{"formula": "rock salt HfC", "xc": "DFT (r2SCAN)", "volume [Å³/atom]": 12}
{"formula": "SrAl2ZrO6", "sg": "No. 121", "case": "fixed BaAl2ZrO6 cell", "xc": "DFT (r2SCAN)", "remark": "doubtful", "electron effective mass [m_e]": 1.35}
{"formula": "ReVS2Se2", "sg": "No. 187", "xc": "PBE+D3(BJ)", "density of states within about 0.2 eV of the Fermi level [states/eV per atom]": 0.708}
{"formula": "Cd2STe", "sg": "No. 160", "xc": "Stillinger-Weber (force field)", "volume [Å³/atom]": 29}
{"formula": "Co3Ni3P2As4", "sg": "No. 8", "case": "+0.8% equibiaxial strain in (010)", "xc": "DFT (r2SCAN)", "density of states within about 0.4 eV of the Fermi level [states/eV per atom]": 0.428}
{"formula": "TiVO4", "sg": "No. 65", "xc": "CHGNet 0.3.0 (machine-learned potential)", "volume [Å³/atom]": 11}
{"formula": "Ru4Pt", "sg": "No. 164", "case": "-2% equibiaxial strain in (0001)", "xc": "DFT-PBE", "volume [Å³/atom]": 14}
{"formula": "MgTiS3", "sg": "No. 1", "xc": "DFT-PBEsol", "volume [Å³/atom]": 19}
{"formula": "SnGeS2TeSe", "case": "sheet, +3% uniaxial strain in its plane, at right angles to a shortest lattice vector", "xc": "PBE+rVV10L", "density of states within about 0.2 eV of the Fermi level [states/eV per atom]": 0.266}
{"formula": "HfZrSe4", "sg": "C2/m", "case": "+1.5% biaxial strain in the (100) plane", "xc": "LDA (VWN)", "remark": "doubtful: the gap is so narrow that the bands may be crossed or inverted", "theoretical smallest direct gap [eV]": 0.092}
{"formula": "CuMnSb", "sg": "I-4m2", "xc": "DFT-PBEsol", "formation energy [eV/atom]": 0.2}
{"formula": "h-BN", "sg": "No. 194", "case": "-2.25% equibiaxial strain in (0001)", "xc": "rev-vdW-DF2", "remark": "doubtful", "hole mass (harmonic mean over directions) [m_e]": 0.901}
{"formula": "MoTe2", "sg": "No. 58", "xc": "SCAN", "theoretical band gap [eV]": 0.0, "experiment": "MoTe2 (P63/mmc): band gap = 1.0 eV (indirect, bulk)"}
{"formula": "LiHgSnSb2", "sg": "P-4m2", "xc": "DFT-PBEsol", "remark": "doubtful: it includes the strain energy of another functional's geometry", "formation energy [eV/atom]": -0.1}
{"formula": "HfZrO4", "sg": "No. 115", "xc": "DFT (LDA)", "mean electronic relative permittivity": 5.311, "long-wavelength refractive index (mean over directions)": 2.304, "birefringence (extraordinary less ordinary index)": -0.112}
{"formula": "CuBi2TiO6", "sg": "P4mm", "xc": "PBE+D3(BJ)", "density of states within about 0.2 eV of the Fermi level [states/eV per atom]": 0.280, "spin polarisation near the Fermi level [%]": -98.92, "largest spin moment on one atom [μB]": 0.604}
{"formula": "In2AlGaSe2Te2", "case": "2D form", "xc": "DFT-PBE", "electron effective mass [m_e]": 0.19}
{"formula": "Ga5N2P2As", "sg": "No. 8", "xc": "DFT-PBE", "volume [Å³/atom]": 17}
{"formula": "HfZrTi2N4", "sg": "Pmmm", "case": "-0.8% biaxial strain in the (010) plane", "xc": "MACE-MPA-0 (machine-learned potential)", "lowest optical phonon at the zone centre (negative if imaginary) [cm⁻¹]": 99.10}
{"formula": "AlVC2", "sg": "No. 186", "xc": "PBE0", "theoretical band gap [eV]": 1.9}
{"formula": "RuRhNi", "sg": "No. 107", "xc": "DFT-PBEsol", "remark": "doubtful", "lattice constant c [Å]": 10.77}
{"formula": "wurtzite InSb", "sg": "P63mc", "case": "-1% biaxial strain in the (0001) plane", "xc": "DFT-PBEsol", "volume [Å³/atom]": 34, "experiment": "unstrained InSb (F-43m): volume = 33.85 Å³/atom (diffraction)"}
{"formula": "Al4P3As", "sg": "Amm2", "xc": "HSE06@PBE", "theoretical smallest direct gap [eV]": 2.136}
{"formula": "TiTaAlC", "sg": "No. 164", "case": "+1.5% equibiaxial strain in (0001)", "xc": "DFT-PBEsol", "lattice constant a [Å]": 3.104, "lattice constant c [Å]": 13.64, "density [g/cm³]": 7.817, "mean distance to the nearest neighbour [Å]": 2.322, "shortest distance from Ta to its first shell of neighbours [Å]": 2.172, "longest distance from Ta to its first shell of neighbours [Å]": 2.172}